Computed values

Crystal & Space group & Method & E_f [eV/atom] & observed \\
\hline
RbPuCl6 & P-31c, no. 163 & r2SCAN+rVV10 & -1.9 & - \\
PuICl2 & Cmcm, no. 63 & r2SCAN+rVV10 & -2.1 & - \\
La9Ni5O19 & Fmm2, no. 42 & r2SCAN+U & -2.9 & - \\
Pb3Ga3Ge2SbO14 & P321, no. 150 & r²SCAN & -1.8 & - \\
HfZrS & C2/m, no. 12 & r²SCAN & -1.2 & - \\
L21 Co2FeGe & - & r²SCAN & -0.2 & formation enthalpy -46.39 kJ/mol (powder, 298 K, high-temperature direct synthesis calorimetry) \\
YZr3Al8 & R3m, no. 160 & r²SCAN & -0.6 & - \\
K2F13 & P-1, no. 2 & r²SCAN & -0.8 & - \\
Ac(OH)S & P3m1, no. 156 & r²SCAN & -2.3 & - \\
Hf3Fe8Ge & R3m, no. 160 & r²SCAN & -0.2 & - \\
MnNi15Al4 & P4/mmm, no. 123 & r²SCAN & -0.4 & - \\
K2OsBr6 & I4/mmm, no. 139 & r2SCAN+rVV10 & -1.0 & - \\
PbGa2Sb2O7 & R32, no. 155 & r²SCAN & -1.6 & - \\
Li3NpCl8 & R-3m, no. 166 & r2SCAN+rVV10 & -1.9 & - \\
TlZn4Sb3O12 & R3, no. 146 & r²SCAN & -1.6 & - \\
LaScPt2Zn2 & P-3m1 & r²SCAN & -1.0 & - \\
ErPtGe & Pnma, no. 62 & r²SCAN & -1.2 & - \\
Cs2TlGeCl5 & Cmc2_1, no. 36 & r2SCAN+rVV10 & -1.6 & - \\
CsOsH2Br8 & P-1, no. 2 & r2SCAN+rVV10 & -0.6 & - \\
SrPd3Zn2 & P6/mmm, no. 191 & r²SCAN & -0.7 & - \\
CuUI6 & C2, no. 5 & r2SCAN+rVV10 & -0.7 & - \\
Au6AlGe & I4/mmm, no. 139 & r²SCAN & 0.0 & - \\
Ti4Co4Ge7 & I4/mmm, no. 139 & r²SCAN & -0.4 & - \\
Ba3Ga2Bi4 & C2/c & r2SCAN+rVV10 & -0.7 & - \\